DFT results

Task: estimate the r²SCAN result for ScTi4N4 (#164).
Answer: formation energy -1.9 eV/atom

Q: What does r²SCAN give for Zr16Co2As17 (#164)?
A: The density is 6.85 g/cm³, the energy above competing phases is 17 meV/atom, the cohesive energy is 5.48 eV/atom and the states at Fermi level is 0.38 per eV per atom.

Q: What does r²SCAN give for the Ac3CBi(010) surface (#62)?
A: The surface energy is 0.6 J/m2.

In the lab, MoN (P63mc) shows a shear modulus of 190 GPa (ultrasonic sound velocities).
Q: What does r²SCAN give for NbO-type MoN?
A: The shear modulus is 207 GPa and the Young's modulus is 515 GPa.

Task: estimate the r²SCAN result for TaW2Mo (#1).
Answer: formation energy -0.1 eV/atom

Task: estimate the r²SCAN result for the WOsSi(110) surface (#216).
Answer: work function 4.7 eV

Task: estimate the LDA result for the LaPt3Au2(0001) surface (#160).
Answer: surface energy 1.5 J/m2

Q: What does r2SCAN+rVV10 give for LiVSi2N4 (#194)?
A: The mean surface energy of the equilibrium shape is 1.08 J/m², the share of the equilibrium shape on its main form of face is 51 %, the flatness of the equilibrium shape is 1.89, the elongation of the equilibrium shape is 1, the sphericity of the equilibrium shape is 0.79 and the formation energy of a 5 nm particle is -1.034 eV per atom.